Computed values

V2Ti2CN3 (Pmm2) by PET-MAD-S 1.6 (machine-learned potential) → V/N 9.2 Å^3/atom
PtNi5 (Cmmm), no spin by PBE → V/N 11.7 Å^3/atom
Co6Cu (R-3m), +2% biaxial strain in the (0001) plane by MEAM (force field) → V/N 11.5 Å^3/atom
Mg4SSe2Te (Cm) by LDA → V/N 26.5 Å^3/atom
antifluorite Li2S, +3.6% biaxial strain in the (110) plane by PBE → V/N 16.3 Å^3/atom; vs lab value: unstrained Li2S (Fm-3m): volume = 15.62 Å³/atom (diffraction)
Ag10Cu2Sn3Sb (Pm), -0.8% uniaxial strain along [010] by PBEsol → V/N 17.6 Å^3/atom
CsNa2CuTe2 (P4mm) by PBEsol → V/N 35.7 Å^3/atom
SnSbF (P-6m2) by PBE+D3(BJ) → V/N 20.4 Å^3/atom